Computed values

Calculations on B3 zinc(II) oxide with HSE06 hybrid DFT yield a calculated band gap of 2.41 eV. Experimentally, it has a band gap of 3.27 eV (zinc blende).

With HSE06 hybrid DFT, we obtain for Hf7ZrO16 in P-1 a calculated band gap of 5.59 eV.

Calculations on monoclinic GaAl₃O₆ (gallium aluminum oxide) in Cm with HSE06 hybrid DFT yield a calculated band gap of 5.73 eV. When GaAl3O6 (alloy, R-3c) is measured, the band gap is 7.88 eV (film, XPS energy-loss onset).

With r2SCAN meta-GGA, we obtain for tetragonal intermetallic NbW₇ in P4/mmm a calculated band gap of 0.00 eV.

With HSE06 hybrid DFT, we obtain for orthorhombic indium monosulfide in Pnma a calculated band gap of 2.36 eV. As measured, InS (Pnnm) has a band gap of 1.9 eV (single crystal, 300 K, optical measurements).

With HSE06 hybrid DFT, we obtain for rhombohedral AgRhS₂ (silver rhodium sulfide) in R3̄m a calculated band gap of 1.69 eV.

Calculations on Ag2HgSiSe3S in Cm with HSE06+D3 yield a calculated band gap of 1.17 eV.

Calculations on Na2SeO4 in Cmcm with HSE06 hybrid DFT yield a calculated band gap of 5.62 eV.

With HSE06 hybrid DFT, we obtain for tetragonal zinc thioaluminate in I4̄ a calculated band gap of 4.29 eV. As measured, ZnAl2S4 (Fd-3m) has a band gap of 3.5 eV (single crystal, 300 K, optical absorption edge).

Calculations on Ta2SiO6 in P42/mnm with DD-r²SCANH with spin-orbit coupling yield a calculated band gap of 1.69 eV.

With r2SCAN meta-GGA, we obtain for trigonal Ti₄Ag₉C₃ (titanium silver carbide) in P3̄m1 a calculated band gap of 0.00 eV.

Calculations on orthorhombic ditellurium pentoxide in P2₁2₁2 with HSE06 hybrid DFT yield a calculated band gap of 3.22 eV.

With HSE06 hybrid DFT, we obtain for rhombohedral Pb₂TiO₃(TeO₃) in R3 a calculated band gap of 3.90 eV.

Calculations on ZnGa4P4S in R3m with HSE06 hybrid DFT yield a calculated band gap of 2.28 eV.

With r2SCAN meta-GGA, we obtain for tetragonal TlCuCd₂As₂Se₆ in I4̄2m a calculated band gap of 1.06 eV.

Calculations on tetragonal Zr₃TiO₈ (zirconium titanium oxide) in I4̄2m with r²SCAN+rVV10 yield a calculated band gap of 3.88 eV.